DFT results

Cr4CoNiB4 [Pmmm] (+2% isotropic strain within the (100) plane) was studied in DFT-r2SCAN, where its density of states within about 0.2 eV of the Fermi level equals 0.662 states/eV per atom, its energy relative to the unstrained cell equals 9.878 meV/atom and its mean in-plane stress, positive in tension equals 8.893 GPa.
As measured, AgNiO2 (2H hexagonal, charge-ordered sqrt3 x sqrt3 cell, P6322) has an ordered moment of 1.522 μB (for Ni, 4 K, neutron powder diffraction). AgNiO2 [C2/c] was studied in AM05+SOC, where its density of states within about 0.2 eV of the Fermi level equals 0.419 states/eV per atom, its largest spin moment on one atom equals 0.565 μB and its largest orbital moment on one atom, in size equals 0.045 μB.
Hf4Ga3Al [Pmm2] was studied in optB86b-vdW, where its density of states within about 0.2 eV of the Fermi level equals 0.554 states/eV per atom.
Within DFT-HSE06, Ta6PtAl [Pm-3] (lattice fixed to that of V6PtAl) is found to have a density of states within about 0.2 eV of the Fermi level of 0.690 states/eV per atom.
Zr2AuAg [Pmma] was studied in DFT-PBEsol, where its density of states within about 0.2 eV of the Fermi level equals 0.548 states/eV per atom.
Within DFT-r2SCAN, BaAuP [I-4m2] (lattice fixed to that of SrAuP) is found to have a density of states within about 0.2 eV of the Fermi level of 0.099 states/eV per atom, a shear modulus (Hill average) of 42.32 GPa, a Young's modulus (Hill average) of 111.2 GPa, an elastic constant C11 of 154.1 GPa, an elastic constant C12 of 76.30 GPa and an elastic constant C13 of 65.01 GPa.
Within DFT-r2SCAN, CoNi3Ge2 [P4mm] is found to have a density of states within about 0.2 eV of the Fermi level of 0.626 states/eV per atom.
Within DFT-r2SCAN, MoSnPtTe6 [Cm] is found to have a density of states within about 0.2 eV of the Fermi level of 0.611 states/eV per atom.
Within OFR2, TiFeAs [P-62m] is found to have a density of states within about 0.2 eV of the Fermi level of 0.788 states/eV per atom.
Ta3Nb4 [I4/mmm] was studied in DFT-r2SCAN, where its density of states within about 0.2 eV of the Fermi level equals 1.423 states/eV per atom, its shear modulus (Hill average) equals 47.91 GPa, its Young's modulus (Hill average) equals 132.4 GPa, its elastic constant C11 equals 266.5 GPa, its elastic constant C12 equals 145.8 GPa and its elastic constant C13 equals 148.2 GPa.
Ti4CuNi [P4/mmm] was studied in rVV10, where its density of states within about 0.2 eV of the Fermi level equals 0.648 states/eV per atom.
RhNi7 [Fm-3m] (-0.8% biaxial strain in the (001) plane) was studied in DFT-PBEsol, where its density of states within about 0.2 eV of the Fermi level equals 1.683 states/eV per atom, its spin polarisation near the Fermi level equals -61.88 %, its largest spin moment on one atom equals 0.764 μB, its magnetocrystalline anisotropy (positive for an easy axis) equals -0.008 meV/atom, its magnetocrystalline anisotropy per volume (positive for an easy axis) equals -0.123 MJ/m³ and its orbital moment of the most magnetic element equals 0.047 μB.